At the r²SCAN+U level, Mg4Ni2PtO8 [No. 12] shows a maximum local magnetic moment of 1.70 μ_B, a volume magnetization μ0M of 0.00 T and a ferromagnetic stabilization energy relative to the lowest competing magnetic order of -3.4 meV per magnetic atom. At the r2SCAN level, ZrFe6Al6 [No. 71] shows a maximum local magnetic moment of 2.24 μ_B, a volume magnetization μ0M of 0.79 T and a magnitude of the spin polarization at the Fermi level of 10 %. At the r2SCAN level, MgMnHg2 [No. 225] shows a maximum local magnetic moment of 4.24 μ_B, a volume magnetization μ0M of 0.62 T, a magnitude of the spin polarization at the Fermi level of 13 % and a ferromagnetic stabilization energy relative to the lowest competing magnetic order of 64 meV per magnetic atom. According to PBE, LiRuGe [No. 129] has a maximum local magnetic moment of 0.26 μ_B, a volume magnetization μ0M of 0.07 T, a magnitude of the spin polarization at the Fermi level of 0.0 % and a ferromagnetic stabilization energy relative to the lowest competing magnetic order of 0.4 meV per magnetic atom. According to r2SCAN, Cs3MnO3 [No. 2] has a maximum local magnetic moment of 2.95 μ_B, a volume magnetization μ0M of 0.00 T and a ferromagnetic stabilization energy relative to the lowest competing magnetic order of -70.6 meV per magnetic atom. At the r2SCAN level, CaAcV2O6 [No. 31] shows a maximum local magnetic moment of 1.09 μ_B, a volume magnetization μ0M of 0.00 T, a magnitude of the spin polarization at the Fermi level of 0.0 % and a ferromagnetic stabilization energy relative to the lowest competing magnetic order of -52 meV per magnetic atom. According to r2SCAN, K8Cu3O8 [No. 2] has a maximum local magnetic moment of 0.55 μ_B, a volume magnetization μ0M of 0.04 T and a ferromagnetic stabilization energy relative to the lowest competing magnetic order of 0.0 meV per magnetic atom. At the r2SCAN level, Eu2SiO4 [No. 40] shows a maximum local magnetic moment of 6.72 μ_B, a volume magnetization μ0M of 1.61 T and a ferromagnetic stabilization energy relative to the lowest competing magnetic order of 13 meV per magnetic atom. Measurements on Eu2SiO4 (P21/c) find an ordered moment of 6.36 μB (for Eu, saturation magnetization per Eu ion). Measurements on Eu2SiO4 (orthorhombic, Pnma) find a saturation moment per atom of 1.86 μB (single crystal, 0 K). At the r²SCAN+U level, KMn2GaO6 [No. 63] (remark: the magnetic order is undecided) shows a maximum local magnetic moment of 2.69 μ_B, a volume magnetization μ0M of 0.50 T and a ferromagnetic stabilization energy relative to the lowest competing magnetic order of 0.0 meV per magnetic atom. According to r2SCAN, PmCuGe [No. 187] (remark: 4f moments left out) has a maximum local magnetic moment of 0.06 μ_B, a volume magnetization μ0M of 0.04 T and a magnitude of the spin polarization at the Fermi level of 25 %. At the PBEsol level, Ag2NiO2 [No. 164] shows a maximum local magnetic moment of 0.40 μ_B, a volume magnetization μ0M of 0.00 T, a magnitude of the spin polarization at the Fermi level of 0.0 % and a ferromagnetic stabilization energy relative to the lowest competing magnetic order of -6 meV per magnetic atom. According to r2SCAN, Sr2CuPtO5 [Cmmm] (remark: the magnetic order is undecided) has a maximum local magnetic moment of 0.12 μ_B, a volume magnetization μ0M of 0.04 T, a magnitude of the spin polarization at the Fermi level of 47 % and a ferromagnetic stabilization energy relative to the lowest competing magnetic order of 2 meV per magnetic atom. According to PBE, L10 CoNi has a maximum local magnetic moment of 1.77 μ_B, a volume magnetization μ0M of 1.28 T, a magnitude of the spin polarization at the Fermi level of 71 % and a ferromagnetic stabilization energy relative to the lowest competing magnetic order of 75 meV per magnetic atom. Experimentally, Co0.5Ni0.5 (alloy, fcc, Fm-3m) has a saturation moment per atom of 1.173 μB (298 K). Experimentally, CoNi (alloy, Fm-3m) has an ordered moment of 1.8 μB (for Co, neutron diffuse scattering). At the PBE level, EuIrBi [No. 62] shows a maximum local magnetic moment of 6.65 μ_B, a volume magnetization μ0M of 0.00 T, a magnitude of the spin polarization at the Fermi level of 0.0 % and a ferromagnetic stabilization energy relative to the lowest competing magnetic order of -1 meV per magnetic atom. According to r²SCAN+U, LiNiF3 [R-3] (remark: the magnetic order is undecided) has a maximum local magnetic moment of 1.75 μ_B, a volume magnetization μ0M of 0.46 T and a ferromagnetic stabilization energy relative to the lowest competing magnetic order of 0.0 meV per magnetic atom. At the HSE06 level, UO2 [No. 225] shows a maximum local magnetic moment of 1.71 μ_B, a volume magnetization μ0M of 0.00 T and a ferromagnetic stabilization energy relative to the lowest competing magnetic order of -9 meV per magnetic atom. Experiment gives it an ordered moment of 1.74 μB (fluorite, for U). At the PBE level, B2 FeCo shows a maximum local magnetic moment of 2.81 μ_B, a volume magnetization μ0M of 2.29 T, a magnitude of the spin polarization at the Fermi level of 58 % and a ferromagnetic stabilization energy relative to the lowest competing magnetic order of 153 meV per magnetic atom. Measurements on it find an ordered moment of 2.9 μB (for Fe, ordered alloy, neutron diffraction and magnetometer) and a saturation magnetisation of 2.433 T (wairauite). According to r²SCAN+rVV10, Ag2NiCl6 [No. 12] has a maximum local magnetic moment of 1.60 μ_B, a volume magnetization μ0M of 0.00 T and a ferromagnetic stabilization energy relative to the lowest competing magnetic order of -10 meV per magnetic atom. According to HSE06, K2MnS2 [No. 72] has a maximum local magnetic moment of 4.24 μ_B, a volume magnetization μ0M of 0.00 T and a ferromagnetic stabilization energy relative to the lowest competing magnetic order of -139 meV per magnetic atom. When K2MnS2 (Ibam) is measured, the ordered moment is 2.279 μB (orthorhombic K2MnS2 type, single crystal, for Mn, 4 K, single-crystal neutron diffraction). At the r²SCAN+rVV10 level, Cs4Cu2Fe4O9 [No. 2] shows a maximum local magnetic moment of 3.48 μ_B, a volume magnetization μ0M of 0.00 T and a ferromagnetic stabilization energy relative to the lowest competing magnetic order of -449 meV per magnetic atom. At the r²SCAN+rVV10 level, RbCrI3 [No. 14] shows a maximum local magnetic moment of 3.69 μ_B, a volume magnetization μ0M of 0.00 T and a ferromagnetic stabilization energy relative to the lowest competing magnetic order of -2 meV per magnetic atom. At the r2SCAN level, NaBaFe2O6 [No. 1] (remark: the magnetic order is undecided) shows a maximum local magnetic moment of 3.20 μ_B, a volume magnetization μ0M of 0.07 T, a magnitude of the spin polarization at the Fermi level of 5 % and a ferromagnetic stabilization energy relative to the lowest competing magnetic order of -2.1 meV per magnetic atom. According to PBE, Cr2MnB2 [P4/mbm] has a maximum local magnetic moment of 1.47 μ_B, a volume magnetization μ0M of 0.00 T, a magnitude of the spin polarization at the Fermi level of 0.0 % and a ferromagnetic stabilization energy relative to the lowest competing magnetic order of -51 meV per magnetic atom. According to r2SCAN, Ti6ZnGe [No. 187] (remark: the magnetic order is undecided) has a maximum local magnetic moment of 0.14 μ_B, a volume magnetization μ0M of 0.01 T, a magnitude of the spin polarization at the Fermi level of 7 % and a ferromagnetic stabilization energy relative to the lowest competing magnetic order of 0.0 meV per magnetic atom. According to PBE, Mn3Fe9B2P4 [P-62m] has a maximum local magnetic moment of 2.24 μ_B, a volume magnetization μ0M of 1.50 T, a magnitude of the spin polarization at the Fermi level of 42 % and a ferromagnetic stabilization energy relative to the lowest competing magnetic order of 89 meV per magnetic atom. At the r2SCAN level, Lu2Co2Ga [No. 71] shows a maximum local magnetic moment of 1.08 μ_B, a volume magnetization μ0M of 0.00 T, a magnitude of the spin polarization at the Fermi level of 0.0 % and a ferromagnetic stabilization energy relative to the lowest competing magnetic order of -13 meV per magnetic atom. At the PBE level, BaFeO4 [No. 141] shows a maximum local magnetic moment of 1.14 μ_B, a volume magnetization μ0M of 0.00 T and a ferromagnetic stabilization energy relative to the lowest competing magnetic order of -17 meV per magnetic atom. According to r²SCAN+U, KU2O6 [No. 129] (remark: the magnetic order is undecided) has a maximum local magnetic moment of 0.90 μ_B, a volume magnetization μ0M of 0.08 T and a ferromagnetic stabilization energy relative to the lowest competing magnetic order of -0.1 meV per magnetic atom. According to r²SCAN+U, KFe2F6 [No. 163] (remark: the magnetic order is undecided) has a maximum local magnetic moment of 4.08 μ_B, a volume magnetization μ0M of 0.00 T and a ferromagnetic stabilization energy relative to the lowest competing magnetic order of -1 meV per magnetic atom. At the r2SCAN level, spinel LiCr2O4 shows a maximum local magnetic moment of 2.13 μ_B, a volume magnetization μ0M of 0.85 T and a magnitude of the spin polarization at the Fermi level of 100 %. At the r2SCAN level, LiCuO2 [No. 227] shows a maximum local magnetic moment of 1.01 μ_B and a volume magnetization μ0M of 0.68 T. According to r²SCAN+U, Rb2FeTiO4 [No. 70] (remark: the magnetic order is undecided) has a maximum local magnetic moment of 3.25 μ_B, a volume magnetization μ0M of 0.00 T and a ferromagnetic stabilization energy relative to the lowest competing magnetic order of 0.0 meV per magnetic atom.